Computed values

crystal & space group & system & functional & remark & volume per atom [Å3/atom] & experimental value \\
\hline
kesterite CZTS & - & +0.8% (110) biaxial strain & PET-OMat-S (machine-learned potential) & - & 20.5 & unstrained Cu2ZnSnS4 (I-4): volume 20.02 Å³/atom (293 K, diffraction) \\
SrMnIrAs2 & #22 & uniaxial [001] strain of -1.6% & SevenNet-l3i5 (machine-learned potential) & - & 20.0 & - \\
Li4NCl & R-3m & +1.5% biaxial strain in the (10-10) plane & optB88-vdW & - & 12.8 & - \\
MnAl2Si & #194 & - & DFT-r2SCAN & - & 13.6 & - \\
LaZrNO2 & #24 & - & DFT-r2SCAN & - & 14.2 & - \\
AlNb4Mo5 & #123 & - & GAM & - & 16.6 & - \\
beta-lithium nitride & #194 & - & DFT-r2SCAN & - & 8.4 & Li3N (P6/mmm): volume 11.36 Å³/atom (diffraction) \\
aluminum monoselenide & #225 & - & rev-vdW-DF2 & - & 20.4 & - \\
CsNa4Cl5 & Immm & - & DFT-PBEsol & - & 26.4 & - \\
TaPt6Sb & #123 & - & MACE-MPA-0 (machine-learned potential) & - & 16.7 & - \\
MgCd3Zn2S6 & #156 & -1% (11-20) biaxial strain & DFT-HSE06 & - & 22.9 & - \\
TaFe4Cd & #216 & - & SOGGA11 & - & 13.9 & - \\
ScInAl2N4 & #12 & - & SCAN+rVV10 & - & 10.1 & - \\
ZnSiCl6 & #148 & - & r2SCAN-L & - & 20.3 & - \\
C4H9NO4Se & Pc & -0.8% biaxial strain in the (001) plane & rVV10 & - & 9.7 & - \\
KBaAs & P-62m & - & MS-B86bl & - & 36.4 & - \\
BaCuO6I & #163 & - & SevenNet-l3i5 (machine-learned potential) & - & 15.4 & - \\
Zr4S2Se5Te & #156 & -1.5% (0001) biaxial strain & rev-vdW-DF2 & - & 24.4 & - \\
Nb9S8 & P1 & - & DFT-r2SCAN & - & 18.2 & - \\
MnIrZn4 & #71 & - & HSE12 & not the ground state & 14.2 & - \\
α-gallium oxide & - & - & DFT-HSE06 & - & 9.7 & Ga2O3 (C2/m): volume 10.44 Å³/atom (273 K, diffraction) \\
barium iron tantalate & #123 & +1.6% (001) biaxial strain & DFT-r2SCAN & not the ground state & 13.7 & - \\
Ag2Al & Cmmm & +1% uniaxial strain along [010] & EAM (force field) & doubtful: it relaxed to a cell whose proportions differ from the given one's by over 8% & 16.8 & - \\
Cd3HgSeS3 & #46 & - & DFT-r2SCAN & - & 26.5 & - \\
rock-salt tantalum nitride & - & pressurized to 2.5 GPa & LAK & - & 10.8 & TaN (P6/mmm) at ambient pressure: volume 11.28 Å³/atom (diffraction) \\
AgCu8 & R-3 & - & DFT-r2SCAN & - & 12.2 & - \\
TiNb2In & #131 & - & DFT-PBEsol & - & 18.0 & - \\
Sc5SeS4 & #166 & - & MACE-MPA-0 (machine-learned potential) & - & 18.2 & - \\
Cd4SeSTe2 & I-4 & - & DFT-PBEsol & - & 30.2 & - \\
VNb2Si2C5 & #156 & - & DFT-PBEsol & - & 11.9 & - \\
C6F6 & #14 & - & DFT (LDA) & - & 11.0 & C6F6 (I41/a): volume 12.62 Å³/atom (125 K, diffraction) \\
Sc2GeTe & #164 & - & DFT-r2SCAN & - & 23.7 & - \\